- LaIr₂BeSi(001) slab (space group #107): r²SCAN E_surf 1.4 J m-2
- Mn₃TaO₈ (space group #65), gap: HSE06, wavelength: 193, thickness: 500: r2SCAN with independent particles and HSE06's gap polarization anisotropy of the absorption onset 0.05 eV, absorption coefficient at 193 nm 100.36 per μm, theoretical maximum solar cell efficiency for a film 500 nm thick 24.8 %, ion-clamped dielectric constant within the independent-particle approximation (IPA) 7.46
- KBaSr₂Sc₂W₂O₁₂ (space group #115): r2SCAN+rVV10 magnetic moment 0.0 μB/atom
- Ni₂Be₆Si(001) slab (space group #141), spin-restricted: r²SCAN E_surf 2.2 J m-2
- Zr₂B₃ (space group #63): r²SCAN mass density 6.17 g/cc, energy above the convex hull of competing phases 28 meV/atom, cohesive energy E_c 6.92 eV/atom, N(E_F) 0.35 per eV per atom
- InGaTe₅ (space group #82): an independent-particle absorption spectrum (r2SCAN+rVV10, shifted to HSE06's gap) optical absorption edge taken at α = 1 μm⁻¹ 1.59 eV, Δn(ω→0) in the IPA 0.722, polarization anisotropy of the absorption onset 0.37 eV, independent-particle refractive index in the long-wavelength limit 3.59, ion-clamped dielectric constant within the independent-particle approximation (IPA) 12.91, theoretical maximum solar cell efficiency for a film 50 nm thick 17.7 %
- Ba4SrFeSb2O12 (space group Fmm2), element: Sr: harmonic phonons in HSE06 (with PBEsol+U's Born charges) lowest ω_opt(Γ) from HSE06 (< 0 if imaginary) -26 cm⁻¹, maximum HSE06 phonon frequency at Γ (no NAC) 763 cm⁻¹, HSE06-calculated lowest vibrational frequency among modes that double the unit cell (negative for an unstable mode) -68 cm⁻¹, largest imaginary phonon frequency (HSE06, given as negative, 0 if none) -68 cm⁻¹, highest HSE06 phonon frequency 814 cm⁻¹
- Al₈Ti₈Ta₅Nb₃O₄₈ (space group #8): r²SCAN mass density 5.69 g/cc, energy above the convex hull of competing phases 28 meV/atom, cohesive energy E_c 6.82 eV/atom
- Zr9S (space group Fddd), wavelength: 633, thickness: 10: r²SCAN smallest principal value of ħω_p 1.47 eV, plasma frequency anisotropy ω_p,mid/ω_p,max along the principal axes 0.95, reflectivity R(λ = 633 nm) 59 %, LSPR quality factor −ε′/ε″ (λ = 633 nm) 0.14, L* colour parameter 80, a* (CIE 1976 L*a*b*) 1
- Cu₃PdO₄ (space group #65), temperature: 300: Boltzmann equation in the hybrid HSE06 (remark: without scattering by spins) orientationally averaged κ_ph at room temperature from the BTE with HSE06 force constants 65.85 W/mK, lattice thermal conductivity along the least conductive direction at room temperature (BTE, HSE06) 49.18 W/mK, ratio of maximum to minimum directional lattice thermal conductivity at room temperature from the Boltzmann transport equation with HSE06 1.77
- alpha-SnS (space group Pnma): HSE calculated E_g (direct) 1.54 eV; vs measured: smallest direct gap = 1.28 eV (orthorhombic puckered-layer (Pmcn), 300 K, polarized reflection/transmission)
- Zn₆Mn₅Ge₃N₁₄ (space group #146): r²SCAN mass density 5.63 g/cc, energy above the convex hull of competing phases 118 meV/atom, cohesive energy E_c 3.94 eV/atom, N(E_F) 0.20 per eV per atom
- Ag2Zn2ThSiO4(AsO4)2 (space group I41/acd), (001) surface: r²SCAN E_surf 1.2 J m-2
- Pt₂Be₂Tl (space group #139): r²SCAN magnetic moment 0.0 μB/atom
- BaMnFeF₇ (space group #14): r2SCAN+U (remark: without scattering by spins) r2SCAN+U phonon thermal conductivity in the a direction at room temperature from Boltzmann transport theory 1.05 W/mK, lattice contribution to the thermal conductivity along b at room temperature (Peierls–Boltzmann equation, r2SCAN with a Hubbard U correction) 1.02 W/mK, c-axis lattice thermal conductivity at room temperature from the Boltzmann transport equation with r2SCAN+U 1.17 W/mK, maximum directional κ_L at room temperature from the r2SCAN+U phonon Boltzmann transport equation 1.23 W/mK, r2SCAN+U BTE mean phonon thermal conductivity at room temperature neglecting phonon-isotope scattering 1.09 W/mK
- Cu₂Mg₂Hg₃CdGa₂Te₁₀ (space group #5), temperature: 300: Boltzmann equation in r2SCAN+rVV10 directionally averaged lattice thermal conductivity κ_L at room temperature from the r2SCAN phonon BTE 0.67 W/mK, minimum principal component of κ_ph(300 K) from the BTE at the r²SCAN level 0.35 W/mK, lattice thermal conductivity anisotropy ratio κ_max/κ_min at room temperature (BTE, r2SCAN) 2.45, r2SCAN+vdW average phonon linewidth-to-frequency ratio at room temperature 4.0 %, fractional contribution of intermode tunnelling to κ_ph at room temperature from the phonon Boltzmann equation in r2SCAN 17.92 %
- AsTe2 (space group P-3m1): optB86b-vdW magnetic moment 0.0 μB/atom
- Li₆BaBi₂Te (space group #160), temperature: 600, bands: hse06, carriers: electrons, doping: 19: AMSET without the carriers' screening of phonons (r2SCAN's bands fitted to HSE06's, with spin-orbit coupling) electron mobility at 600 K (AMSET) 16 cm² V⁻¹ s⁻¹, second-best-axis μ_n at 600 K computed with AMSET 21 cm² V⁻¹ s⁻¹, relative contribution of polar optical phonons to electron scattering in the pure crystal at 600 K 94 %, electron POP scattering rate at 600 K (undoped crystal) 201.5 per ps, electron drift mobility μ computed using AMSET at a carrier density of 10¹⁹ cm⁻³ and 600 K 15 cm² V⁻¹ s⁻¹, electron conductivity σ_n at 600 K (10¹⁹ electrons/cm³, AMSET) 26 S/cm
- wurtzite aluminum arsenide (space group #186), carriers: holes: PBEsol, with HSE06's band energies μ_p along the axis of maximum hole mobility, from full matrix elements 310 cm² V⁻¹ s⁻¹, hole mobility perpendicular to the c axis in a tetragonal, trigonal or hexagonal crystal 310 cm² V⁻¹ s⁻¹, μ_p ∥ c (uniaxial crystal) 130 cm² V⁻¹ s⁻¹, p-type weighted mobility μ_p(m_d*/m_0)^(3/2) 100 cm² V⁻¹ s⁻¹, hole momentum relaxation time 94 fs, thermopower magnitude at a hole density of 10¹⁸ cm⁻³ from the same model 370 μV K⁻¹
- ZnI2Cl (space group C2): r2SCANh enthalpy of formation -0.8 eV/atom
- Li₂BiSbSe₄ (space group #11): r2SCAN+rVV10 mass density 5.31 g/cc, energy above the convex hull of competing phases 29 meV/atom, cohesive energy E_c 3.16 eV/atom
- MgNiO₂ (space group #166), temperature: 300, grain: 20, mass of: Mg, mass: 58.7: Boltzmann equation in r2SCAN+U, with Mg's mass set to 58.7 average phonon linewidth-to-frequency ratio at room temperature from the r2SCAN+U Boltzmann transport equation with the mass of one element modified 1.66 %, fraction of κ_L due to wave-like tunneling at room temperature from the r2SCAN+U Boltzmann transport equation with one element's atomic mass altered 0.99 %, proportion of heat-carrying phonon scattering caused by 4-phonon interactions at room temperature (Peierls-Boltzmann equation, r2SCAN with a Hubbard U correction, one element assigned a different mass) 5.6 %, κ-weighted median phonon MFP at room temperature with mass substitution on one element (Boltzmann transport, r2SCAN with Hubbard U) 76.5 nm
- WRu3 (space group P-6m2): r²SCAN photon-energy span of the hyperbolic band 0.00 eV, CIELAB chroma 4, L* colour parameter 86, a* (CIE 1976 L*a*b*) 1, b* component in CIE L*a*b* color space -4, smallest principal value of ħω_p 6.46 eV
- BaAl₄SnTe₈ (space group #5): r²SCAN average volume per atom 35 Å^3/atom
- Ir₂GaAl (space group #225): r²SCAN magnetic moment 0.0 μB/atom
- RbBa₃O₂(130) slab (space group #63): r²SCAN E_surf 0.1 J m-2
- Mg₅ZnSb₄ (space group #24): r²SCAN maximum directional lattice thermal conductivity at room temperature from the Boltzmann transport equation with r2SCAN 1.82 W/mK
- BaLaO₂ (space group #141): r²SCAN smallest principal value of ħω_p 4.47 eV, plasma frequency anisotropy ω_p,mid/ω_p,max along the principal axes 1, solar absorptance α_s (flat surface) 40 %, daylight transmittance at a film thickness of 10 nm 86 %, LSPR quality factor −ε′/ε″ (λ = 633 nm) 1.35, reflectivity R(λ = 633 nm) 53 %
- K₃LiCuSiAs₃ (space group #174), start: r²SCAN: G₀W₀@r2SCAN minimum direct G0W0 band gap (r2SCAN starting point) 0.74 eV, E_g,dir − E_g (G0W0 on r2SCAN) 0.00 eV
- NaLa₂BiTeSe(01-12) slab (space group #164): r2SCAN+rVV10 E_surf 0.7 J m-2
- Mn2AlHf2N5 (space group R3m): r²SCAN mass density 7.86 g/cc, energy above the convex hull of competing phases 25 meV/atom, cohesive energy E_c 6.04 eV/atom
- BaAu₅ (space group #191): GGA-PBEsol mass density 14.53 g/cc, energy above the convex hull of competing phases -55 meV/atom, N(E_F) 0.46 per eV per atom